Compound; Space group; System; experiment; Theory; Remark; Result
TaTiSi4; F222; -; -; PET-OMat-S (machine-learned potential); -; volume 14 Å³/atom
Hf2ZrNiSi4; Pm; -; -; PBEsol; -; density of states within about 0.2 eV of the Fermi level 0.487 states/eV per atom
Hf2MoMnAl2; Amm2; (010)-plane biaxial strain: +2%; -; PBE; -; volume 17 Å³/atom
La; Im-3m; -; La (Fm-3m): volume 37.30 Å³/atom (diffraction); PBEsol; -; volume 35 Å³/atom
ordered AuGaSe1.5Te0.5; P3m1; -; -; PET-OMAD-S (machine-learned potential); doubtful: it includes the strain energy of another functional's geometry; formation energy -0.1 eV/atom
TaNbCN; P3m1; (0001)-plane biaxial strain: +2.4%; -; PBEsol; -; volume 11 Å³/atom
CaMnSSe; Cm; -; -; AM05; -; calculated band gap 0.5 eV
MnN; Fm-3m; -; -; PBEsol; not the ground state; "transverse speed of sound in a polycrystal 4.784 km/s; elastic Debye temperature 781.5 K"
ordered In0.75Ga0.25Te0.5Se0.5; -; 2D sheet, uniaxial strain ε_yy = +1%, y in-plane and ⊥ shortest lattice vector; -; PBE+D3; doubtful; electron affinity 4.3 eV
Sn5MgO6; P4mm; (001)-plane biaxial strain: +0.8%; -; LDA; -; volume 17 Å³/atom
rock-salt zirconium nitride; Fm-3m; -; volume 11.99 Å³/atom (diffraction); PBE; -; volume 12 Å³/atom
GeBiSb3Se7; P3m1; -; -; r2SCAN; doubtful: it includes the strain energy of another functional's geometry; formation energy -0.3 eV/atom